Simulation summary

Compound & Symmetry & Case & Functional & Calculated band-gap energy [eV] & experimental value \\
\hline
AlP & Cmc21 & - & PBE0@PBE & 3.3 & AlP (cubic, F-43m): band gap 2.42 eV \\
(100)-oriented ordered Mg₀.₅Zn₀.₅F₂ surface & P4̄2₁m, #113 & 7.1 Å film & HSE06@PBE & 6.9 & - \\
GaO₃Sc & R32, #155 & - & LDA & 3.8 & - \\
(0001)-oriented hexagonal close-packed zinc surface & - & 7.4 Å film & PBE & 0.0 & bulk Zn (P63/mmc): band gap 0 eV (a metal, no gap) \\
Cu3Ga & P63/mmc & (0001) surface, 6.4 Å film & WC+SOC & 0.0 & - \\
(110)-oriented zinc-blende niobium mononitride surface & F4̄3m, #216 & 8.4 Å film & PBE & 0.0 & bulk NbN (Fm-3m): band gap 0 eV (a metal, no gap) \\
CoNiSi₂ & Pmc2₁, #26 & - & PBEsol & 0.0 & - \\
Ba4BiAsSb2O12 & I4/mmm & - & PBEsol & 0.0 & - \\
SSeW & P3̄m1, #164 & 2D form, 2 layers & HSEsol & 1.9 & SSeW (P3m1): optical gap 1.89 eV (film, 1 layer, 4 K, reflectance contrast and photoluminescence) \\
InN₃Sc₂ & C2/m, #12 & - & PBEsol & 0.8 & - \\
TaC (tantalum monocarbide) & - & (110) slab, about 8 Å thick & rSCAN & 0.0 & - \\
NbTe₄W & Pmn2₁, #31 & - & LDA & 0.0 & - \\
(110)-oriented 3C-silicon carbide surface & F4̄3m, #216 & 7.7 Å film, hydrogen-capped & HSE06@PBE & 3.0 & bulk SiC (3C, F-43m): band gap 2.4 eV (indirect, low temperature) \\
GeSiO4 & P21/c & (010) surface, 8.7 Å film & PBE0@PBE & 5.5 & - \\
YIn3N4 & R-3m & - & HSE06 & 1.8 & - \\
ceria (cerium dioxide) & - & (111) facet, 9.5 Å film & HSEsol & 3.4 & bulk CeO2 (Fm-3m): band gap 3.2 eV (approximate value) \\
RhSn & P2₁3, #198 & - & rSCAN & 0.0 & - \\
(010)-oriented ordered Ga₀.₅Al₀.₅N surface & Pmc2₁, #26 & 10.9 Å film & PBE & 2.3 & - \\
Sc₂O₃ (scandia) & P3̄m1, #164 & (0001) facet, 5.5 Å film & PW91 & 4.0 & bulk Sc2O3 (Ia-3): band gap 6.3 eV \\
galena (lead(II) sulfide) & Fm3̄m, #225 & (110) facet, 18.8 Å film & LDA & 0.0 & bulk PbS (Fm-3m): band gap 0.42 eV (300 K) \\
(112̄0)-oriented CuPt-ordered Al₀.₅Ga₀.₅As surface & R3m, #160 & 12.2 Å film & HSE06@PBE & 1.6 & - \\
Ag₃W & Fm3̄m, #225 & - & vdW-DF-cx & 0.0 & - \\
Pb₃S₄Sn & P4/mmm, #123 & - & PBEsol0 & 1.0 & - \\
ordered CdTe₀.₂₅S₀.₇₅ & P4̄3m, #215 & - & PBE & 0.7 & - \\